Al4TeSeS2, sheet
functional: MS2
remark: doubtful: it includes the strain energy of another functional's geometry
formation energy: -0.81 eV per atom

rhombohedral ordered Ga₁.₅Al₀.₅O₃ (R3, no. 146), substitutional Zn impurity at the Ga site (Zn_Ga) (site 1 of 3), 1 in 12
functional: HSEsol
calculated widest gap near the Fermi level: 4.585 eV
calculated gap between filled and empty levels: 0.000 eV
net spin moment of the cell: 1 μB
largest spin moment on one atom: 0.114 μB
measured: Ga1.5Al0.5O3 (alloy, monoclinic beta, C2/m): band gap 5.15 eV (film, XPS energy loss onset)

B4 magnesium selenide(112̄0) slab, 10.6 Å film
functional: HSE06@PBE
calculated smallest direct gap: 3.731 eV
measured: bulk MgSe (zinc blende, F-43m): band gap 4.05 eV (300 K)

orthorhombic ordered Ta₀.₅Nb₀.₅As₀.₅P₀.₅(010) slab (Imm2, no. 44), 10.2 Å film
functional: PET-MAD-S 1.6 (machine-learned potential)
surface energy: 2.59 J/m²

tetragonal ordered Mg₀.₅Zn₀.₅O(110) slab (P4/mmm, no. 123), 10.7 Å film
functional: PBE
ionization potential: 4.60 eV

trigonal HfMoC₂ (P3̄m1, no. 164)
functional: PBE
density of states within about 0.4 eV of the Fermi level: 0.410 states/eV per atom

inverse spinel magnesium gallate (Imma, no. 74), substitutional Zn impurity at the Ga site (Zn_Ga) (4-fold site), 1 in 16
functional: MACE-MPA-0 (machine-learned potential)
substitution energy: 1.75 eV

orthorhombic Ta₂Ag (Cmmm, no. 65), neutral Ta monovacancy (V_Ta) (14-fold site), 36-atom cell, Ag-rich
functional: PBE
formation energy: 2.30 eV

rhombohedral GaAlO₃(112̄0) slab (R3c, no. 161), 9.8 Å film
functional: PBEsol
ionization potential: 7.11 eV

1T-titanium diselenide, two-dimensional crystal, 4 layers
functional: PBE
density of states within about 0.2 eV of the Fermi level: 0.302 states/eV per atom

hexagonal ordered Hg₀.₅Cd₀.₅S(101̄0) slab (P6₃mc, no. 186), 10.8 Å film
functional: HSE06@PBE
calculated band gap: 1.49 eV

tetragonal V₃B₂(100) slab (P4/mbm, no. 127), 5.7 Å film
functional: LDA
work function: 4.44 eV

rhombohedral ZrNb₃C₄ (R3̄m, no. 166), substitutional Hf impurity at the Nb site (Hf_Nb) (site 2 of 2), 1 in 12
functional: PBE
density of states within about 0.4 eV of the Fermi level: 0.335 states/eV per atom

tungsten disulfide (WS₂), neutral S monovacancy (V_S) in a sheet, 36-atom cell
functional: PBE
ionization potential: 5.69 eV

tetragonal SrCu₂As₂ (I4/mmm, no. 139), neutral interstitial N atom (Nᵢ), 25-atom cell, from the pure elements
functional: MS2
remark: doubtful: it includes the strain energy of another functional's geometry
formation energy: 2.53 eV

tetragonal Sr₂ZrSnO₆ (P4/m, no. 83)
functional: PBE
volume: 14.2 Å³ per atom